Simulation summary

Formula & Space group & Case & Method & Remark & Result & measured \\
\hline
Sr6AlRu2O12 & C2/m & - & r2SCAN & - & volume 13.4 Å³ per atom & - \\
rock-salt YN & Fm-3m & holes & HSE06 + SOC & - & highest power factor over relaxation time (with a coefficient of at least 100 microvolt per K, 300 K) 11 ×10¹⁰ W/(m K² s); highest power factor over relaxation time (with a coefficient of at least 100 microvolt per K, 600 K) 36 ×10¹⁰ W/(m K² s) & - \\
α-sodium manganese dioxide & C2/m & at 300 K & r²SCAN+U & - & lattice thermal conductivity (a) 8.0 W/(m K); lattice thermal conductivity (b) 29 W/(m K); lattice thermal conductivity (c) 6.2 W/(m K) & - \\
Ba2Cd2Sb3 (barium cadmium antimonide) & C2/m & at 300 K & r²SCAN+rVV10 & - & frequency below which heat is carried in 100 nm grains (50%) 34 cm-1; frequency below which heat is carried in 100 nm grains (90%) 80 cm-1 & - \\
CaNi2O4 (calcium nickel oxide) & P2/c & - & r²SCAN+U & - & rms displacement along one axis at 298 K (Ca) 0.080 Å; rms displacement along one axis at 298 K (Ni) 0.061 Å; rms displacement along one axis at 298 K (O) 0.077 Å & - \\
Ba3PtAl10O20 (barium platinum aluminum oxide) & C2/m & free carriers (electrons) & HSE06 + SOC & The electrons are so heavy that they may hop rather than move in bands, which the calculation assumes & highest power factor over relaxation time (300 K) 0.66 ×10¹⁰ W/(m K² s); highest power factor over relaxation time (600 K) 0.52 ×10¹⁰ W/(m K² s); highest power factor over relaxation time (900 K) 0.74 ×10¹⁰ W/(m K² s) & - \\
MnVO4 & Imma & at 600 K & r²SCAN+U & - & lattice thermal conductivity within one 100 nm grain (a) 7.5 W/(m K); lattice thermal conductivity within one 100 nm grain (b) 5.6 W/(m K); lattice thermal conductivity within one 100 nm grain (c) 1.7 W/(m K) & - \\
wolframite-type gallium niobate & - & valence-band holes & HSE06 + SOC & - & highest power factor over relaxation time (300 K) 30 ×10¹⁰ W/(m K² s); highest power factor over relaxation time (600 K) 48 ×10¹⁰ W/(m K² s); highest power factor over relaxation time (900 K) 52 ×10¹⁰ W/(m K² s) & - \\
hexagonal yttrium phosphate & - & at 300 K & r2SCAN & - & lattice thermal conductivity (a) 3.1 W/(m K); lattice thermal conductivity (b) 3.1 W/(m K); lattice thermal conductivity (c) 5.0 W/(m K) & YPO4 (I41/amd): thermal conductivity = 12.02 W/(m K) (polycrystal, 98% dense, 293 K, from thermal diffusivity and specific heat) \\
ordered CdTe0.25S0.75 & R3m & - & r²SCAN+rVV10 & - & states at Fermi level with spin-orbit coupling 0.003 per eV per atom & - \\
Mg2MnWO6 (magnesium manganese tungsten oxide) & R3 & - & r²SCAN+U and HSE06 & signs depend on the cell's orientation & piezoelectric stress coefficient (e11) 0.38 C/m²; piezoelectric stress coefficient (e14) -0.35 C/m²; piezoelectric stress coefficient (e15) 0.86 C/m²; piezoelectric stress coefficient (e22) 0.25 C/m²; piezoelectric stress coefficient (e31) 0.41 C/m²; piezoelectric stress coefficient (e33) 0.72 C/m² & - \\
Ca-Ir-Pd-Zn compound Ca2IrPdZn & Imm2 & - & r2SCAN & - & resistivity at 300 K 14.0 μΩ cm & - \\